DFT results

| Compound | Symmetry | Case | Method | Remark | Result | experimental value |
|---|---|---|---|---|---|---|
| VNb2HfO8 | Cmmm | - | GGA-PBE | - | spin polarisation near the Fermi level 65.88 %; largest spin moment on one atom 1.620 μB | - |
| bcc Mo | - | - | GGA-PBEsol | - | volume 15.4 Å³/atom | volume 15.59 Å³/atom (diffraction) |
| KNbO3 | Amm2 | started as Pm | MACE-MPA-0 (machine-learned potential) | - | energy relative to the Pm-3m structure -12.54 meV/atom | - |
| GeSi2N4 | Pm | +1% uniaxial strain along [100] | GFN1-xTB (tight binding) | - | hole mass (harmonic mean over directions) 2.023 m_e; energy relative to the unstrained cell 0.699 meV/atom; uniaxial stress, positive in tension 1.923 GPa | - |
| SnSe | P4/nmm | - | LDA | without LO-TO splitting | highest zone-center phonon 134 cm-1 | - |
| B2 YZn | Pm-3m | - | GGA-PBEsol | - | volume 21.8 Å³/atom | volume 22.90 Å³/atom (diffraction) |
| fcc Ni | - | - | GGA-PBEsol | - | volume 10.4 Å³/atom | volume 10.94 Å³/atom (293 K, diffraction) |
| Fe3PdN | Pm-3m | -1.5% biaxial strain in the (001) plane | GGA-PBEsol | - | density of states within about 0.2 eV of the Fermi level 0.941 states/eV per atom; spin polarisation near the Fermi level -48.41 %; largest spin moment on one atom 2.546 μB; mean in-plane stress, positive in tension -6.320 GPa | - |
| rock salt GaN | Fm-3m | at 10 GPa | GGA-PBEsol | - | shear modulus (Hill average) 176.0 GPa; Young's modulus (Hill average) 435.8 GPa; enthalpy relative to the P63/mmc structure 100.7 meV/atom | GaN (P63mc) at ambient pressure: shear modulus 118 GPa, Young's modulus 320 GPa |
| SnPbRb2Br6 | P4/mmm | on the lattice of Rb2PbSnI6 | GGA-PBE | - | mean distance to the nearest neighbour 3.371 Å; mean distance from the Br site to its 2 nearest neighbours 3.168 Å | - |
| In4Se3S | P3m1 | - | PET-MAD-S 1.6+D3(BJ) (machine-learned potential) | - | shear modulus (Hill average) 15.95 GPa; Young's modulus (Hill average) 40.71 GPa; elastic constant C11 72.26 GPa; elastic constant C12 26.24 GPa; elastic constant C13 13.18 GPa; elastic constant C33 39.84 GPa | - |
| PbSi5N8 | F-43m | - | GFN1-xTB (tight binding) | - | lowest optical phonon at the zone centre (negative if imaginary) 163.4 cm⁻¹ | - |
| AlLuLa2O6 | P4/mmm | - | LAK | - | calculated smallest direct gap 1.791 eV | - |
| V3In3N8 | P-6 | - | GGA-PBE | - | volume 15.3 Å³/atom | - |
| Al3Ga3P5As | P3m1 | +0.5% biaxial strain in the (0001) plane | HSE06@PBE | - | calculated band gap 2.01 eV | - |
| Co5Pt3Pd2 | P2/m | spins ferromagnetic | GGA-PBEsol | - | density of states within about 0.4 eV of the Fermi level 1.207 states/eV per atom; spin polarisation near the Fermi level -61.69 %; largest spin moment on one atom 1.839 μB | - |
| GeSiS2Se2 | C2 | +1% uniaxial strain along [001], other dimensions held | HSE06@PBE | - | calculated smallest direct gap 2.689 eV | - |
| WTi4CN4 | P3m1 | - | GGA-PBEsol | - | density of states within about 0.2 eV of the Fermi level 0.622 states/eV per atom; spin polarisation near the Fermi level 20.01 %; largest spin moment on one atom 0.259 μB | - |
| Cd2HgBr3I3 | I-4m2 | at 0.5 GPa | PBE+D3(BJ) | - | lattice constant a 4.868 Å; lattice constant c 24.67 Å; density 5.941 g/cm³; mean distance to the nearest neighbour 2.897 Å; shortest distance from Br to its first shell of neighbours 2.845 Å; longest distance from Br to its first shell of neighbours 3.443 Å | - |
| In2SbAl2As5 | R3m | on the lattice of In2GaAl2As5 | r²SCAN | - | density of states within about 0.2 eV of the Fermi level 0.217 states/eV per atom | - |
| L12 Ni3Pt | - | - | GGA-PBEsol | - | magnetic moment 0.60 μB/atom | saturation moment per atom 0.415 μB (Cu3Au type, 0 K, ordered state) |
| GaIn3Te4 | I-42m | - | GGA-PBEsol | - | formation energy -0.26 eV/atom | - |
| Pr2RuFeSi2 | P-4m2 | - | GGA-PBEsol | doubtful | density of states within about 0.2 eV of the Fermi level 2.289 states/eV per atom; spin polarisation near the Fermi level 63.99 %; largest spin moment on one atom 1.924 μB | - |
| HfWN2 | P3m1 | - | r²SCAN | without LO-TO splitting | highest zone-center phonon 679 cm-1 | - |